* orthorhombic PtSi (Pnma): optB88-vdW DOS at the Fermi level 0.218 states/eV per atom
* ordered Sn₀.₅Ge₀.₂₅Si₀.₂₅O₂ (Cmm2), aluminum-for-tin substitution (Al_{Sn}) (site 2 of 2), 1/4 substitution: MACE-MPA-0 (machine-learned potential) substitution energy E_sub -2.50 eV
* gamma-lithium aluminate(001) surface, 9.4 Å thick film: PBE surface formation energy 1.58 J/m²
* Ge2SSe (P21/m), sheet, 1 layer: HSE06@PBE computed Eg (direct) 2.007 eV; vs expt.: bulk Ge2SSe (alloy, Pnma): smallest direct gap = 1.38 eV (polarised absorption and photoreflectance)
* carbon (Fd-3m), substitutional silicon dopant (Si_{C}), 1/54 substitution: PBEsol+D3(BJ) computed largest gap near EF 3.707 eV, computed energy separation between the highest filled and lowest empty states 3.707 eV; vs expt.: undoped C (diamond, Fd-3m): band gap = 5.5 eV
* ReO3-type tungsten trioxide, neutral oxygen vacancy (V_{O}), 32-site supercell: PBEsol (remark: doubtful: the moment doesn't fit the electron count, so bands are partly filled on this k-mesh) total spin moment ms of the cell 0.659 μ_B, largest atomic spin magnetic moment 0.131 μ_B
* Sc2Ge2S5, sheet: PBEsol cell parameter a 3.729 Å, distance between the outermost atomic planes 12.03 Å
* S₂Se₂SnTi (P3m1), indium-for-tin substitution (In_{Sn}), 1/4 substitution: PBE+D3(BJ) cell parameter a 3.604 Å, lattice constant c 11.48 Å, average distance from the dopant site to its 6 nearest neighbors 2.594 Å, relative change in volume per atom -2.153 %
* Se₄TaW (C2/m): PBE+D3(BJ) volume 20.5 Å^3/atom
* ordered TiTa₀.₅Nb₀.₅Ru₂ (P4/mmm), bismuth-for-tantalum substitution (Bi_{Ta}), 1/4 substitution: PBEsol substitution energy E_sub 1.78 eV
* akimotoite (MgSiO3) (R-3), (10-11) surface, 7.9 Å film: PBE0@PBE electron affinity (EA) 1.73 eV
* ordered SnS₁.₇₅Se₀.₂₅ (Pm), nitrogen-for-sulfur substitution (N_{S}) (site 7 of 7), 1/14 substitution: PBE+D3 (remark: doubtful: it includes the strain energy of another functional's geometry) substitution energy E_sub 3.00 eV
* BiAsSeTe2 (R3m), sheet, 1 layer: optB86b-vdW computed Eg (direct) 0.946 eV
* HfO₆SnSr₂ (I4/m): PBEsol (remark: doubtful) hole eff. mass (directional harmonic avg.) 2.012 m0
* ordered InSe₀.₅S₀.₅ (Cm): PBE+D3(BJ) formation energy per atom -0.53 eV per atom
* CrFeO₃ (R32): PBE largest atomic spin magnetic moment 3.843 μ_B